Within HSE06, a neutral Se-on-Pb antisite (site 4 of 6) in Pb6SnSe4Te3 (Cm) (42-atom cell) is found to have a calculated largest gap near E<sub>F</sub> of 0.343 eV, a calculated energy gap between occupied and unoccupied states of 0.343 eV, a net spin magnetisation per cell of 2 μ_B and a largest single-site spin moment (m<sub>max</sub>) of 0.572 μ_B. The Ag<sub>Na</sub><sup>0</sup> defect in NaAg<sub>2</sub>PS<sub>4</sub> (I-42m) (supercell size: 32 atoms) was studied in r2SCAN, where its calculated largest gap near E<sub>F</sub> equals 1.450 eV and its calculated energy gap between occupied and unoccupied states equals 1.450 eV. The N<sub>O</sub> defect (next to 2 Ge and 1 Ti) in ordered Hf<sub>0.5</sub>Ti<sub>0.5</sub>GeO<sub>4</sub> (Pmmm) (site fraction 1/32) was studied in r2SCAN+D3(BJ), where its calculated largest gap near E<sub>F</sub> equals 1.823 eV and its calculated energy gap between occupied and unoccupied states equals 1.823 eV. The Y<sub>Sr</sub> defect in Ba<sub>2</sub>SrB<sub>2</sub>O<sub>6</sub> (R-3m) (site fraction 1/4) was studied in v2-sregTM, where its calculated largest gap near E<sub>F</sub> equals 3.561 eV and its calculated energy gap between occupied and unoccupied states equals 0.000 eV. Within HSE06, the Li<sub>Mg</sub> defect in ordered Mg<sub>0.25</sub>Zn<sub>0.75</sub>S (Pmm2) (site fraction 1/4) is found to have a calculated largest gap near E<sub>F</sub> of 3.616 eV and a calculated energy gap between occupied and unoccupied states of 0.000 eV. Experimentally, Mg0.25Zn0.75S (alloy, P63mc) has a band gap of 3.95 eV (film, 300 K, optical transmission). Within HSE06, In2Ga3Al2N7 (Cm) is found to have a calculated largest gap near E<sub>F</sub> of 2.320 eV and a calculated energy gap between occupied and unoccupied states of 2.320 eV. Within r2SCAN0, SnGe4Se4Te (Cm) (remark: doubtful) is found to have a calculated largest gap near E<sub>F</sub> of 1.014 eV and a calculated energy gap between occupied and unoccupied states of 1.014 eV. Within N12-SX, a neutral Zn-on-Hg antisite (site 1 of 2) in MgHg2Zn2Te5 (Cm) (30-atom cell) is found to have a calculated largest gap near E<sub>F</sub> of 1.108 eV and a calculated energy gap between occupied and unoccupied states of 1.108 eV. Within MS1, the S<sub>F</sub> defect (site 3 of 3) in Ge<sub>2</sub>SnF<sub>8</sub> (C2/m) (site fraction 1/24) is found to have a calculated largest gap near E<sub>F</sub> of 0.963 eV and a calculated energy gap between occupied and unoccupied states of 0.738 eV. Within r2SCANh, the Bi<sub>V</sub> defect in TiVO<sub>4</sub> (Pmc2<sub>1</sub>) (site fraction 1/4) is found to have a calculated largest gap near E<sub>F</sub> of 2.237 eV, a calculated energy gap between occupied and unoccupied states of 2.237 eV, a net spin magnetisation per cell of 2 μ_B and a largest single-site spin moment (m<sub>max</sub>) of 0.785 μ_B. Within HSE06, NaLi<sub>2</sub>BiBr<sub>6</sub> (R3) is found to have a calculated largest gap near E<sub>F</sub> of 4.191 eV and a calculated energy gap between occupied and unoccupied states of 4.191 eV. The P<sub>C</sub> defect in RbCN<sub>4</sub>HO (P-1) (site fraction 1/6) was studied in r2SCAN50 (remark: doubtful), where its calculated largest gap near E<sub>F</sub> equals 5.482 eV. The Ru<sub>In</sub> defect in monoclinic In<sub>2</sub>Ge<sub>2</sub>O<sub>7</sub> (site fraction 1/6) was studied in BEEF-vdW, where its calculated largest gap near E<sub>F</sub> equals 1.370 eV and its calculated energy gap between occupied and unoccupied states equals 0.081 eV. In the lab, undoped In2Ge2O7 (C2/m) shows a band gap of 4.43 eV. The As<sub>i</sub><sup>0</sup> defect in Ga<sub>4</sub>Al<sub>3</sub>As<sub>7</sub> (P1) (supercell size: 42 atoms) was studied in PBEsol, where its calculated largest gap near E<sub>F</sub> equals 0.623 eV and its calculated energy gap between occupied and unoccupied states equals 0.000 eV. ordered BaSe<sub>0.25</sub>Te<sub>0.75</sub> (Pmmm) was studied in r2SCAN, where its calculated largest gap near E<sub>F</sub> equals 2.012 eV and its calculated energy gap between occupied and unoccupied states equals 2.012 eV. The Rh<sub>Cu</sub> defect in CuBC<sub>4</sub>N<sub>4</sub> (P-43m) (site fraction 1/4) was studied in RS-DDH, where its calculated largest gap near E<sub>F</sub> equals 5.240 eV and its calculated energy gap between occupied and unoccupied states equals 5.240 eV. Within r2SCAN-L, the B<sub>Al</sub> defect (site 3 of 3) in ordered In<sub>0.5</sub>Ga<sub>0.125</sub>Al<sub>0.375</sub>N (P3m1) (site fraction 1/9) is found to have a calculated largest gap near E<sub>F</sub> of 0.635 eV and a calculated energy gap between occupied and unoccupied states of 0.635 eV. Li substituting for Zn (site 1 of 2) in MgCdZn4O6 (P3) (1 in 12) was studied in PBEsol, where its calculated largest gap near E<sub>F</sub> equals 1.113 eV and its calculated energy gap between occupied and unoccupied states equals 0.000 eV. Within r2SCAN, the Al<sub>Ni</sub> defect (site 3 of 3) in Ba<sub>6</sub>Ni<sub>5</sub>O<sub>15</sub> (R32) (site fraction 1/5) is found to have a calculated largest gap near E<sub>F</sub> of 1.091 eV and a calculated energy gap between occupied and unoccupied states of 0.000 eV. Within evGW@r2SCAN, CaMgAsO4F (C2/c) is found to have a calculated largest gap near E<sub>F</sub> of 8.497 eV and a calculated energy gap between occupied and unoccupied states of 8.497 eV. Within HSE06, the Na<sub>Ga</sub> defect in Ga<sub>2</sub>S<sub>2</sub>Te (I4<sub>1</sub>md) (site fraction 1/16) is found to have a calculated largest gap near E<sub>F</sub> of 1.864 eV and a calculated energy gap between occupied and unoccupied states of 1.864 eV. The Zn<sub>Ag</sub> defect in chalcopyrite AgGaS<sub>2</sub> (I-42d) (with 12.5% zinc) was studied in AM05, where its calculated largest gap near E<sub>F</sub> equals 0.943 eV and its calculated energy gap between occupied and unoccupied states equals 0.000 eV. In experiments on undoped AgGaS2 (chalcopyrite, I-42d), the band gap is 2.7 eV (298 K). The V<sub>N</sub><sup>0</sup> defect (next to 1 Ga and 5 Sc) in ordered Sc<sub>0.75</sub>Ga<sub>0.25</sub>N (Cmmm) (supercell size: 32 atoms) was studied in HSE06, where its calculated largest gap near E<sub>F</sub> equals 0.845 eV and its calculated energy gap between occupied and unoccupied states equals 0.000 eV. K<sub>2</sub>SrBe<sub>2</sub>F<sub>8</sub> (R-3m) was studied in DD-r2SCANH, where its calculated largest gap near E<sub>F</sub> equals 13.63 eV and its calculated energy gap between occupied and unoccupied states equals 13.63 eV. Within HSE06, a neutral Sb vacancy (4-fold site) in RbMg4Sb3 (P4/mmm) (32-atom cell) (remark: doubtful) is found to have a calculated largest gap near E<sub>F</sub> of 0.809 eV and a net spin magnetisation per cell of 1 μ_B. The Ge<sub>As</sub> defect in Tl<sub>2</sub>BiAsTe<sub>4</sub> (P2/m) (site fraction 1/4) was studied in HSE06, where its calculated largest gap near E<sub>F</sub> equals 0.516 eV and its calculated energy gap between occupied and unoccupied states equals 0.000 eV. KTaO<sub>3</sub> (Pm-3m) was studied in optB86b-vdW, where its calculated largest gap near E<sub>F</sub> equals 2.154 eV and its calculated energy gap between occupied and unoccupied states equals 2.154 eV. Experimentally, it has a band gap of 3.5 eV (perovskite). Sr substituting for Ca in CaNi2P2O8 (R-3) (1 in 4) was studied in HSE06, where its calculated largest gap near E<sub>F</sub> equals 5.636 eV, its calculated energy gap between occupied and unoccupied states equals 5.636 eV, its net spin magnetisation per cell equals 0.000 μ_B and its largest single-site spin moment (m<sub>max</sub>) equals 1.757 μ_B. A neutral He interstitial in Cs2PtP2 (Cmcm) (30-atom cell) was studied in HSE06, where its calculated largest gap near E<sub>F</sub> equals 1.625 eV and its calculated energy gap between occupied and unoccupied states equals 1.625 eV. Within PBEsol, the Sc<sub>Zn</sub> defect in ZnWO<sub>4</sub> (P2/c) (site fraction 1/4) (remark: doubtful: the moment doesn't fit the electron count, so bands are partly filled on this k-mesh) is found to have a calculated largest gap near E<sub>F</sub> of 3.067 eV and a calculated energy gap between occupied and unoccupied states of 0.000 eV. Within HSE06, the Ba<sub>Rb</sub> defect (site 3 of 3) in ordered Rb<sub>1.5</sub>K<sub>0.5</sub>ZnGe (Pm) (site fraction 1/12) is found to have a calculated largest gap near E<sub>F</sub> of 0.653 eV and a calculated energy gap between occupied and unoccupied states of 0.000 eV. Within r2SCAN, NaAgIn<sub>2</sub>Te<sub>4</sub> (I-42m) is found to have a calculated largest gap near E<sub>F</sub> of 0.652 eV and a calculated energy gap between occupied and unoccupied states of 0.652 eV.